* Ba2AcLaO4I2 (Pm), Amm2 order with 76% unlike pairs: HSE06 calculated band gap 4.62 eV
* Zr3HfSb2As2 (P-6m2): SevenNet-0 (machine-learned potential) shear modulus (Hill average) 25.55 GPa, Young's modulus (Hill average) 70.37 GPa, elastic constant C11 108.5 GPa, elastic constant C12 77.33 GPa, elastic constant C13 94.01 GPa, elastic constant C33 136.8 GPa
* Fe$_{2}$AuNi$_{4}$ (Imm2, no. 44): PET-OMat-S (machine-learned potential) bulk modulus 86 GPa
* Pb$_{2}$AlNbO$_{6}$ (Fm$\bar{3}$m, no. 225), uniaxial ε_[110] = +2.4%, ε$_{⊥}$ = 0: r2SCAN electron effective mass 0.65 electron masses
* Ti$_{5}$W$_{4}$Al (P4/mmm, no. 123): SevenNet-l3i5 (machine-learned potential) volume 16.0 Å³ per atom
* Ba$_{2}$GaNbO$_{6}$ (P4/mmm, no. 123): PBEsol (remark: without LO-TO splitting) highest zone-center phonon 689 cm⁻¹
* Pd$_{3}$Au$_{3}$In$_{2}$ (Pmmm, no. 47): r2SCAN reflectance at 589 nm 59.97 %, refractive index at 589 nm 2.451, extinction coefficient at 589 nm 3.547, extinction coefficient at 193 nm 1.754
* ScSbSe$_{3}$, atomically thin sheet, biaxially strained in plane by +1.6%: LDA (remark: doubtful) ionization energy 6.50 eV
* Ag$_{3}$HfF$_{7}$ (Cm, no. 8), uniaxial [100] strain of +2.4%: DD-r2SCANH calculated smallest direct gap 5.115 eV
* La$_{2}$W$_{2}$C$_{3}$ (C2/m, no. 12): WC volume 17.1 Å³ per atom
* URhSb (F$\bar{4}$3m, no. 216): r2SCAN+SOC magnetic moment 0.63 μB per atom
* monoclinic Ga$_{2}$Se$_{3}$: PBEsol calculated smallest direct gap 1.039 eV; vs observed: band gap 2.28 eV (optical absorption edge)
* Ta2AlC MAX phase (P63/mmc), at 15 GPa: CHGNet 0.3.0 (machine-learned potential) volume 13.5 Å³ per atom
* Cs$_{2}$ScI$_{5}$ (P4/mmm, no. 123), uniaxial ε_[001] = +1.5%, ε$_{⊥}$ = 0: optB86b-vdW calculated band gap 1.92 eV
* Zr$_{6}$FeCd$_{5}$ (Immm, no. 71), under 4 GPa pressure: r2SCAN lattice constant a 4.807 Å, lattice constant b 6.987 Å, lattice constant c 14.23 Å, density 8.099 g/cm³, mean distance to the nearest neighbour 2.823 Å, shortest distance from Zr to its first shell of neighbours 2.664 Å
* Ta$_{2}$Mn$_{3}$Co (R$\bar{3}$m, no. 166): r2SCAN reflectance at 589 nm 60.49 %, refractive index at 589 nm 3.561, extinction coefficient at 589 nm 3.905, refractive index at 193 nm 1.295, extinction coefficient at 193 nm 2.494
* InGa$_{4}$PSb$_{4}$ (I$\bar{4}$, no. 82): PBEsol shear modulus (Hill average) 31.44 GPa, Young's modulus (Hill average) 79.10 GPa, elastic constant C11 89.97 GPa, elastic constant C12 33.33 GPa, elastic constant C13 39.55 GPa
* VW$_{2}$Se$_{6}$ (P$\bar{3}$1m, no. 162): rVV10 formation energy -0.36 eV per atom
* Co$_{3}$Si (Cmcm, no. 63): OFR2 magnetic moment 0.76 μB per atom
* Cd$_{2}$MnPN$_{4}$ (Fmm2, no. 42): r2SCAN volume 12.5 Å³ per atom
* Sr$_{2}$RhCoSi$_{2}$ (P$\bar{4}$m2, no. 115): PBEsol formation energy -0.64 eV per atom
* C6H3F3 (C2/c), at 2 GPa: r2SCAN+D3(BJ)-ATM volume 9.5 Å³ per atom; vs observed: C6H3F3 (C2/c) at ambient pressure: volume 11.65 Å³/atom (233 K, diffraction)
* Cr2NiSn3 (Cmmm): HSE06 magnetic moment 1.29 μB per atom
* Si$_{2}$SO$_{3}$ (Cc, no. 9), ordered P1 structure with 54% unlike-atom pairs: GW (G0W0@HSE06) calculated band gap 7.68 eV
* Mg$_{4}$CuO$_{5}$ (Immm, no. 71): PBEsol (remark: doubtful: the average over energy may be far from the value at the Fermi level itself, and can even change the other way) density of states within about 0.2 eV of the Fermi level 0.323 states/eV per atom
* La$_{8}$Pd$_{2}$Se$_{2}$S$_{3}$O (C2/m, no. 12), under 1.5 GPa pressure: r2SCAN longest distance from Se to its first shell of neighbours 3.159 Å, change in volume -1.928 %
* Ca$_{2}$PbO$_{3}$ (P$\bar{3}$m1, no. 164): r2SCAN (remark: doubtful) electron effective mass 1.02 electron masses
* Pd$_{3}$Au$_{2}$Ga$_{2}$ (C2/m, no. 12): vdW-DF2 density of states within about 0.2 eV of the Fermi level 0.376 states/eV per atom
* Ti$_{3}$Co$_{7}$ (C2/m, no. 12): SevenNet-0 (machine-learned potential) volume 11.9 Å³ per atom
* PbNbF$_{6}$ (Fm$\bar{3}$m, no. 225): PBEsol formation energy -2.71 eV per atom
* β-FeB (Pnma, no. 62): PBEsol+DMFT largest lasting moment of a d shell in the paramagnet 0.823 μB, largest instantaneous moment of a d shell 1.856 μB, mass enhancement of the quasiparticles 2.206
* TiSe (Pnma): GAM density of states within about 0.2 eV of the Fermi level 0.525 states/eV per atom